ScAu2O4 (I41/a) by r²SCAN -> V/N 11.9 A^3/atom
AgCu7 (P-6m2) by PBEsol -> V/N 13.3 A^3/atom
MgTlO6I (P312) by WC -> V/N 12.4 A^3/atom
CaPtSe3 (P63/mmc) by r²SCAN -> V/N 25.2 A^3/atom
Ag2In2STe3 (C2) by PBEsol -> V/N 30.4 A^3/atom
SrNi2Ga2 (Fddd) by HISS -> V/N 18.6 A^3/atom
Ca2CuF8 (C2/m), +1% (010) biaxial strain by PBEsol -> V/N 13.1 A^3/atom
Zr4BN3 (Pm-3m), pressure: 2 GPa by HSE06 -> V/N 12.3 A^3/atom
Ti2RhAl3 (Cmmm) by r²SCAN -> V/N 15.2 A^3/atom
CaCrF6 (Fm-3m) by OFR2 -> V/N 16.6 A^3/atom; vs experimental value: CaCrF6 (R-3): volume = 14.54 Å³/atom (diffraction)
Ta2Re (I4/mmm) by MS-PBEl -> V/N 16.5 A^3/atom
La3Li2Sn2 (Immm) by PBEsol -> V/N 28.3 A^3/atom
rock-salt CdS (Fm-3m) by SCAN -> V/N 20.1 A^3/atom; vs experimental value: CdS (F-43m): volume = 24.81 Å³/atom (diffraction)
C6H6N4O2 (P-1) by r²SCAN+D3(BJ) (remark: doubtful: the cell isn't fully relaxed) -> V/N 9.0 A^3/atom; vs experimental value: volume = 9.31 Å³/atom (153 K, diffraction)
SbP3N4 (Cm) by r²SCAN -> V/N 15.4 A^3/atom
CaBeZn2S4 (I-42m) by PET-OMat-S (machine-learned potential) -> V/N 20.6 A^3/atom
Co3CuAl2 (P3m1), pressure: 3 GPa by EAM (force field) (remark: doubtful: it relaxed to a cell whose proportions differ from the given one's by over 8%) -> V/N 12.5 A^3/atom
C5FeO5 (C2/c), -1% (001) biaxial strain by r²SCAN+D3(BJ) -> V/N 14.9 A^3/atom; vs experimental value: unstrained C5FeO5 (C2/c): volume = 16.01 Å³/atom (diffraction)
Ta2Au2C (R-3m) by HSE06 -> V/N 15.3 A^3/atom
Mg2C3 (dimagnesium tricarbide) (Pnnm), -1% (001) biaxial strain by PET-OMat-S (machine-learned potential) -> V/N 12.7 A^3/atom
Ba2PtNi3 (R-3m), uniaxial [0001] strain of -1% by HSE06 -> V/N 18.6 A^3/atom
Ba2CdAs2 (Ibam) by HSE06 -> V/N 32.8 A^3/atom; vs experimental value: Ba2CdAs2 (Cmc21): volume = 32.18 Å³/atom (150 K, diffraction)
Nb2Co2In (P4/mbm) by GAM -> V/N 15.5 A^3/atom
ZnGaAsS (R3m), -1.6% (0001) biaxial strain by HSE06 -> V/N 21.1 A^3/atom
PtNi6Ge (P-6m2), in the ferromagnetic phase by PBEsol -> V/N 11.3 A^3/atom
AuCl3 (auric chloride) (P21/c), +2.25% (001) biaxial strain by LDA -> V/N 24.0 A^3/atom; vs experimental value: unstrained AuCl3 (P21/c): volume = 26.81 Å³/atom (diffraction)
SnPbMg2Se2Te2 (P3m1), -1% biaxial strain in the (0001) plane by WC -> V/N 30.7 A^3/atom
SrS (strontium monosulfide) (Pm-3m), pressure: 3 GPa by SevenNet-l3i5 (machine-learned potential) -> V/N 23.5 A^3/atom; vs experimental value: SrS (Fm-3m) at ambient pressure: volume = 27.26 Å³/atom (diffraction)
Ni5Ag2Sb (I4/mmm) by r²SCAN -> V/N 13.1 A^3/atom
K2TeCl4Br2 (I4/mmm) by r²SCAN -> V/N 30.9 A^3/atom
TiPd2Ag4 (C2/m), uniaxial [010] strain of +1% by PBEsol -> V/N 15.8 A^3/atom
CaMgSb (I4/mmm), uniaxial [001] strain of -3% by PET-OMat-S (machine-learned potential) -> V/N 26.4 A^3/atom